| Compound | Space group | Case | Theory | Remark | Static dielectric constant | observed |
|---|---|---|---|---|---|---|
| ScIn2AlN4 | Cmmm, no. 65 | - | PBEsol | doubtful | 80.6 | - |
| calcium oxide | P63/mmc, no. 194 | (0001)-plane biaxial strain: +1.5% | PBEsol | - | 15.0 | unstrained CaO (Fm-3m): static permittivity 11.8 (283 K, dielectric measurement at 2 MHz) |
| GaAl3P3Sb | Pmm2 | - | r2SCAN+D4 | doubtful | 10.7 | - |
| SrAgRhH6 | F-43m, no. 216 | same cell size and shape as CaAgRhH6 | r2SCAN | - | 9.3 | - |